Simulation summary

- H-phase Ti2AlN(11-20) surface, 7.4 Å thick layer: PBEsol surface energy per unit area 2.50 J/m²
- rock-salt indium nitride: PBE+D4 (remark: doubtful) density of states within about 0.4 eV of the Fermi energy 0.041 states/eV per atom
- alpha-zirconium monosilicide in Pnma, neutral vacant Si site, in the zirconium-rich limit, using a cell of 32 atoms: r2SCAN defect formation energy 0.96 eV
- Hf1 Si8 Ti1 Zr2 in Cm, neutral vacant Zr site (site 2 of 2), 36-atom simulation cell, with respect to the elemental phases: PBEsol defect formation energy 3.35 eV
- Mo1 S8 W3 in Pmm2: HSE06@PBE theoretical largest Eg near the Fermi energy 1.431 eV, theoretical HOMO-LUMO energy gap ΔEHL 1.431 eV [experiment: Mo0.25W0.75S2 (alloy, P63/mmc): band gap = 2.27 eV (1 layer, 300 K, scanning tunnelling spectroscopy)]
- HfCoNiSi2 in C2/m: SevenNet-l3i5 (machine-learned potential) volume 13.5 Å³/atom
- Ge1 Mo1 Si1 in Pnma: PBEsol volume 14.8 Å³/atom
- Ge1 O4 Sn1(010) surface in P21/c, 4.6 Å thick layer: PBEsol electron affinity χ 6.14 eV
- θ-Al2O3 in C2/m, (100) surface, 22.9 Å film: PBE+D3 (remark: doubtful: it includes the strain energy of another functional's geometry) surface energy per unit area 0.89 J/m² [experiment: Al2O3 (phase not stated): mean surface energy = 0.9 J/m²]
- Al1 In1 O3(11-20) surface in R3c, 5.2 Å thick layer: PBE ionization potential (IP) 6.37 eV
- HgZnS2 in R3m, (11-20) surface, 4.0 Å film: HSE06@PBE theoretical energy gap 2.88 eV
- Ag1 Al1 in R-3m, In substitutional on Ag, on 1 of 16 sublattice sites: PET-OMat-S (machine-learned potential) energy of substitution 0.52 eV